At the CHGNet 0.3.0 (machine-learned potential) level, LaBiAl2O6 (I-42m) (-1.5% (001) biaxial strain) shows an energy relative to the unstrained cell of 4.729 meV/atom and a mean in-plane stress, positive in tension of -4.445 GPa.

According to DFT-PBEsol, Sn5Si (P3m1) (remark: doubtful) has a density of states within about 0.2 eV of the Fermi level of 0.073 states/eV per atom.

At the PET-OMat-S (machine-learned potential) level, ZrWS8 (P422) shows a bulk modulus of 63 GPa.

According to PET-OMAD-S (machine-learned potential), magnesium tin nitride (MgSnN2) (R3m) has a shear modulus (Hill average) of 56.08 GPa, a Young's modulus (Hill average) of 145.5 GPa, an elastic constant C11 of 220.3 GPa, an elastic constant C12 of 86.54 GPa, an elastic constant C13 of 60.17 GPa and an elastic constant C33 of 222.9 GPa.

According to DFT-PBE, Lu2Ge2O5 (P-3m1) (at 6 GPa) has a lattice constant a of 3.361 Å, a mean distance to the nearest neighbour of 2.244 Å, a shortest distance from Ge to its first shell of neighbours of 2.363 Å and a longest distance from Ge to its first shell of neighbours of 2.388 Å.

At the hybrid DFT (HSE06) level, CdMnTe2 (P3m1) (at 1.5 GPa) shows a magnetic moment of 1.25 μB per atom.

According to DFT-PBE, BaSr2Ti3O9 (P4/mmm) (remark: doubtful: it includes the strain energy of another functional's geometry) has a formation energy of -3.11 eV per atom.

At the DFT-PBE level, Be2NiZnAl2 (Pm) (at 12 GPa) shows a lattice constant a of 5.356 Å, a lattice constant b of 4.714 Å, a lattice constant c of 6.198 Å, a density of 4.543 g/cm³, a mean distance to the nearest neighbour of 2.213 Å and a shortest distance from Ni to its first shell of neighbours of 2.189 Å.

According to rigid-ion Morse (force field), Mg3ZnO4 (Pm-3m) (-1.2% uniaxial strain along [111]) has an energy relative to the unstrained cell of 1.143 meV/atom and a uniaxial stress, positive in tension of -3.219 GPa.

At the DFT-PBE level, fluorite titanium(IV) oxide (Fm-3m) shows an electron effective mass of 0.75 electron masses. In the lab, TiO2 (anatase, I41/amd) shows an electron mass of 1 m_e (approximate).

At the DFT-PBEsol level, CoNi2Sn6 (I4/mmm) (-0.8% (001) biaxial strain) shows a volume of 19.4 Å³ per atom.

At the PBE+D4+U level, Cd3S2Se (I-4m2) (remark: without LO-TO splitting) shows a highest zone-center phonon of 280 cm⁻¹.

At the MACE-MPA-0 (machine-learned potential) level, Sc2YGa3N6 (Cm) shows a volume of 11.8 Å³ per atom.

According to PBE+D3(BJ), Hf2ZrSe6 (P-3m1) (-3% (0001) biaxial strain) has a volume of 23.1 Å³ per atom.

At the r2SCAN+rVV10 level, Ba5Cl2Br8 (P4/n) shows a calculated band gap of 4.80 eV.

At the PBE0@PBE level, cadmium diphosphide (CdP2) (I4122) ([110]–[001] shear strain: +1.5%) shows a calculated smallest direct gap of 2.729 eV. When unstrained CdP2 (P43212) is measured, the band gap is 2.02 eV (single crystal, 293 K).

According to SCAN, CsCl-type RhMg (Pm-3m) has a density of states within about 0.2 eV of the Fermi level of 0.485 states/eV per atom.

At the DFT (LDA) level, NiCu9Al2 (P-3m1) (at 2.5 GPa) shows a calculated band gap of 0.00 eV.

According to DFT (r2SCAN), dipotassium fluorophosphate (K2PO3F) (Pnma) (+2.4% [100] uniaxial strain, lateral dimensions fixed) has a mean distance to the nearest neighbour of 1.868 Å, a shortest distance from P to its first shell of neighbours of 1.505 Å and a longest distance from P to its first shell of neighbours of 1.653 Å.

At the DFT-PBE level, an ultrathin sheet of gallium mononitride (GaN) shows an ionization energy of 5.28 eV.

At the DFT-PBE level, Ba2SnTiO6 (Fm-3m) shows a lattice constant a of 8.198 Å, a density of 6.477 g/cm³, a mean distance to the nearest neighbour of 2.187 Å, a shortest distance from O to its first shell of neighbours of 1.996 Å and a longest distance from O to its first shell of neighbours of 2.103 Å.

At the TPSS level, MgGeN2 (P3m1) (+3% uniaxial strain along [0001]) shows a volume of 12.3 Å³ per atom.

According to DFT-PBE, B2 cobalt monoaluminide has a Poisson's ratio (Hill average) of 0.247, a longitudinal speed of sound in a polycrystal of 7.277 km/s, a transverse speed of sound in a polycrystal of 4.220 km/s and an elastic Debye temperature of 616.1 K. In experiments on CoAl (Pm-3m), the Debye temperature is 630 K (calorimetric, adiabatic low-temperature calorimetry).

According to DFT (LDA), Cu3Sc2AlO6 (C2/m) (same cell size and shape as Cu3In2AlO6) has a calculated band gap of 2.08 eV.